Within MACE-MPA-0 (machine-learned potential), As2S2Te (space group #109) is found to have an atomic volume of 29 A^3/atom.
Within PET-OMat-S (machine-learned potential), PbSiGe2 (space group #8) is found to have an atomic volume of 27 A^3/atom.
In the lab, Be2CaN2 (I4/mcm) shows a volume of 10.64 Å³/atom (diffraction). Be2CaN2 (space group #164) was studied in PET-MAD-S 1.6 (machine-learned potential), where its atomic volume equals 9 A^3/atom.
Within PET-OMAD-S (machine-learned potential), InBP2 (space group #115) is found to have an atomic volume of 18 A^3/atom.
Within PBE+D3(BJ), ordered AlSe0.25S0.75 (space group #187) is found to have an atomic volume of 22 A^3/atom.
Within PET-OMAD-S (machine-learned potential), MoW2Si4Ge2 (space group #5) (ε_biax = -2.4% in the (001) plane) is found to have an atomic volume of 13 A^3/atom.
Co2FeMn (space group #99) (under uniaxial strain of +1% in the [100] direction) was studied in MEAM (force field), where its atomic volume equals 12 A^3/atom.
ZnGePAs (space group R3m) (at 2 GPa) was studied in PBE+D3, where its atomic volume equals 21 A^3/atom.
Within GFN1-xTB (tight binding), ordered InP0.875As0.125 (space group #8) is found to have an atomic volume of 27 A^3/atom.
In experiments on RuAl (Pm-3m), the volume is 13.39 Å³/atom (diffraction). Within DFT (PBEsol), B2 RuAl (space group Pm-3m) is found to have an atomic volume of 13 A^3/atom.
CdNiO2 (space group R-3m) (-1.2% biaxial strain in the (0001) plane) was studied in PBE+U, where its atomic volume equals 11 A^3/atom.
Within PET-MAD-S 1.6 (machine-learned potential), VWHfC3 (space group #164) (at p = 15 GPa) is found to have an atomic volume of 10 A^3/atom.
Within optB86b-vdW, Ni6FeMn (space group #123) is found to have an atomic volume of 11 A^3/atom.
TiHf2N3 (space group #139) was studied in MACE-MPA-0 (machine-learned potential), where its atomic volume equals 11 A^3/atom.
Within r2SCAN meta-GGA, ordered PbS0.5Se0.5 (space group #166) is found to have an atomic volume of 28 A^3/atom.
Cu3Zn2Al5 (space group Cm) was studied in PET-OMAD-S (machine-learned potential), where its atomic volume equals 15 A^3/atom.
Within EAM (force field), Ni5Pd (space group #187) is found to have an atomic volume of 12 A^3/atom.
CdNi3O4 (space group Pm-3m) (+0.5% uniaxial strain along [111]) was studied in DFT (PBEsol), where its atomic volume equals 10 A^3/atom.
Within DFT (PBEsol), PbZnSTe (space group P4/mmm) (at 1 GPa) is found to have an atomic volume of 24 A^3/atom.
Within GFN1-xTB (tight binding), Bi6Te5Se (space group #156) (under uniaxial strain of +2% in the [1-100] direction) is found to have an atomic volume of 30 A^3/atom.
B4N3As (space group #25) was studied in PBE+D3(BJ), where its atomic volume equals 11 A^3/atom.
Within TPSS, Ta2LiNaO6 (space group #65) is found to have an atomic volume of 12 A^3/atom.
Ge2SbGaTe5 (space group #156) (ε_biax = +1.6% in the (0001) plane) was studied in rev-vdW-DF2, where its atomic volume equals 29 A^3/atom.
When TiC (Fm-3m) is measured, the volume is 10.13 Å³/atom (diffraction). Within CHGNet 0.3.0 (machine-learned potential), rock-salt TiC is found to have an atomic volume of 10 A^3/atom.
Cu2TiSc (space group #123) (ε_biax = -3.6% in the (001) plane) was studied in PBE+D2, where its atomic volume equals 15 A^3/atom.
Within DFT (PBEsol), Ga2Co6Mn3Ge (space group #164) is found to have an atomic volume of 11 A^3/atom.
ordered Sn0.125Si0.375Ge0.5 (space group #38) was studied in DFT (PBEsol), where its atomic volume equals 23 A^3/atom.
FeMn2CSn (space group #123) (at p = 8 GPa) was studied in SevenNet-0 (machine-learned potential), where its atomic volume equals 11 A^3/atom.
In experiments on unstrained Cu3Au (Pm-3m), the volume is 13.08 Å³/atom (diffraction). L12 Cu3Au (space group #221) (under uniaxial strain of +2% in the [001] direction) was studied in AM05, where its atomic volume equals 13 A^3/atom.
Within SevenNet-0 (machine-learned potential), Si5CGe4 (space group #160) (ε_biax = +3% in the (0001) plane) is found to have an atomic volume of 20 A^3/atom.
Within PET-OMAD-S (machine-learned potential), B2 AlIr (at p = 5 GPa) is found to have an atomic volume of 13 A^3/atom.
As measured, NbLaO4 (C2/c) has a volume of 13.85 Å³/atom (diffraction). Within PET-OMat-S (machine-learned potential), NbLaO4 (space group #115) is found to have an atomic volume of 13 A^3/atom.